Task: estimate the r2SCAN meta-GGA result for AsGa4P3 [Amm2] (at p = 1.5 GPa).
Answer: calculated band gap 1.6 eV
Measurements on GaP0.75As0.25 (alloy, F-43m) find a band gap of 2.12 eV (300 K, indirect, single-crystal epitaxial film, optical measurement).

Q: What does r2SCAN meta-GGA give for Ti2N2O [Cmc21]?
A: The calculated band gap is 2.5 eV.

Q: What does DFT (PBEsol) give for C3HfTa2 [I4/mmm]?
A: The calculated band gap is 0.0 eV.

Q: What does DFT (PBE) give for ilmenite cadmium metastannate [R-3]?
A: The calculated band gap is 1.2 eV.
Experiment gives CdSnO3 (R-3) a band gap of 3.07 eV (ilmenite).

Q: What does WC give for GeSi5 [P3m1]?
A: The calculated band gap is 0.4 eV.

Q: What does HSEsol give for Cr2I2OS [Pmm2]?
A: The calculated band gap is 1.4 eV.

Q: What does GW (G0W0@PBE) give for BN [Fmm2] (+2.4% uniaxial strain along [100], other dimensions held)?
A: The calculated band gap is 5.0 eV.
As measured, unstrained BN (h-BN, P63/mmc) has a band gap of 5.97 eV (approximate).

Q: What does PBE+D3(BJ) give for MoS4Se4W3 [Pm]?
A: The calculated band gap is 0.7 eV.

Task: estimate the rSCAN result for MoO6W [P4mm] ((001) biaxial strain, ε = +2.4%).
Answer: calculated band gap 0.3 eV

Q: What does HSE06 hybrid DFT give for an isolated sheet of copper tungsten sulfide (Cu2WS4) (ε_biax = +2% in plane)?
A: The calculated band gap is 2.3 eV.

Task: estimate the HSE06 hybrid DFT result for FeRuS4 [P2/m].
Answer: calculated band gap 1.9 eV

Q: What does r²SCAN+D4 give for wurtzite InAs [P63mc]?
A: The calculated band gap is 0.2 eV.
In the lab, InAs (wurtzite, P63mc) shows a band gap of 0.48 eV (nanostructure, 10 K, polarized photocurrent spectroscopy).

Task: estimate the r²SCAN+rVV10 result for CoCu5Sn6 [P-3m1].
Answer: calculated band gap 0.0 eV

Q: What does LDA (VWN) give for CdPbS2 [P4/mmm] (in the unit cell of SnCdS2)?
A: The calculated band gap is 0.0 eV.

Q: What does GW (G0W0@PBE) give for cubic barium zirconium oxide (at p = 5 GPa)?
A: The calculated band gap is 4.7 eV.
Experiment gives BaZrO3 (perovskite, Pm-3m) at ambient pressure a band gap of 5.0 eV (powder, optical spectroscopy).

Task: estimate the HSE06+D3(BJ)-ATM result for CdSeTeZn [R3m] ((10-10) biaxial strain, ε = -2.4%).
Answer: calculated band gap 1.5 eV

Task: estimate the DFT (PBE) result for HfO6RuSr2 [P4/mmm] (-2.4% biaxial (100) strain at constant perpendicular cell length).
Answer: calculated band gap 0.0 eV

Task: estimate the DFT (PBEsol) result for N8Si3Zr3 [R3] ((0001) biaxial strain, ε = +2.4%).
Answer: calculated band gap 2.4 eV

Task: estimate the DFT (PBE) result for BiFe2O6Ti [R3] (-2.25% [0001] uniaxial strain) (remark: not the ground state).
Answer: calculated band gap 0.0 eV

Task: estimate the r2SCAN meta-GGA result for N5Sc3Y2 [I4/mmm].
Answer: calculated band gap 0.4 eV

Q: What does PBE+D4 give for NaAuCl2 [Amm2]?
A: The calculated band gap is 0.0 eV.

Q: What does HSE06@PBE give for a sheet of PbS?
A: The calculated band gap is 2.2 eV.

Q: What does DFT (PBE) give for AlN6Sc5 [C2/m] ((001) biaxial strain, ε = +1.6%)?
A: The calculated band gap is 0.2 eV.

Task: estimate the DFT (PBE) result for cubic SrZrO3 [Pm-3m].
Answer: calculated band gap 3.3 eV

Task: estimate the PBE0 result for elemental silicon-I.
Answer: calculated band gap 2.0 eV
When it is measured, the band gap is 1.12 eV (diamond structure).

Task: estimate the GW (G0W0@PBEsol) result for cubic tungstia.
Answer: calculated band gap 1.2 eV
Experimentally, WO3 (P21/c) has a band gap of 2.7 eV (n-type).

Task: estimate the PBE0@PBE result for GeHfSiO6 [P1].
Answer: calculated band gap 7.1 eV

Task: estimate the HSEsol result for As2Bi2Nb3Ta [Pmm2].
Answer: calculated band gap 0.0 eV

Q: What does DFT (PBE) give for Hf3Ni2Si3 [Cmcm] ((001) biaxial strain, ε = -3%)?
A: The calculated band gap is 0.0 eV.

Q: What does r2SCAN meta-GGA give for LaGeNO2 [Pmma]?
A: The calculated band gap is 0.0 eV.

Q: What does PBE0 give for zinc silicon nitride (ZnSiN2) [R3m]?
A: The calculated band gap is 2.6 eV.

Q: What does DFT (PBE) give for Hf3Ta3BC5 [Cm] (-0.8% biaxial strain in the (001) plane)?
A: The calculated band gap is 0.0 eV.